Computed values

Q: What does r2SCAN give for CdSe<sub>7</sub>Zn<sub>6</sub> [#160] (+1.5% biaxial strain in the (0001) plane)?
A: The volume per atom is 24.0 Å^3/atom.

Task: estimate the r2SCAN+rVV10+SOC result for C8H8I4 [P21/c] (on the lattice of C8H8Br4).
Answer: computed band gap 2.47 eV

Task: estimate the r2SCAN result for CrPt<sub>2</sub>W [#65] (remark: not the ground state).
Answer: volume per atom 15.0 Å^3/atom

Task: estimate the HSE06 result for Cl<sub>4</sub>Cs<sub>2</sub>O<sub>2</sub>U [#12].
Answer: computed minimum vertical band gap 4.208 eV

Q: What does PET-OMat-S (machine-learned potential) give for Al<sub>2</sub>In<sub>4</sub>N<sub>3</sub>Sb<sub>3</sub> [#156]?
A: The ΔH<sub>f</sub> is -0.01 eV per atom.

Q: What does PBEsol give for fct FePt?
A: The computed band gap is 0.00 eV.

Q: What does PBEsol give for CoGeMn [#194] (-0.75% uniaxial strain along [11-20])?
A: The c is 5.025 Å, the ρ is 8.840 g/cm3, the mean nearest-neighbour distance is 2.380 Å, the min. Co–1NN distance is 2.313 Å, the longest center-to-vertex distance in the Co coordination polyhedron is 2.647 Å and the avg. transverse strain ε<sub>T</sub> is 0.219 %.
When unstrained CoGeMn (P63/mmc) is measured, a = 4.067, c = 5.284 Å (neutron diffraction).

Q: What does mBEEF give for MnPd5 [Cmmm]?
A: The computed band gap is 0.00 eV.

Task: estimate the HSE06 result for ilmenite MgO<sub>3</sub>Sn.
Answer: volume per atom 11.3 Å^3/atom

Task: estimate the PET-OMat-S (machine-learned potential) result for CdHgSTe [#160] (-2% biaxial strain in the (0001) plane).
Answer: volume per atom 30.8 Å^3/atom

Task: estimate the SevenNet-l3i5 (machine-learned potential) result for CoCu<sub>4</sub>Nb [#216].
Answer: volume per atom 12.7 Å^3/atom

Q: What does LDA give for HfTi5Sn4 [P4/m] (+1.5% biaxial strain in the (001) plane)?
A: The DOS near E<sub>F</sub> (about ±0.2 eV) is 0.993 states/eV per atom.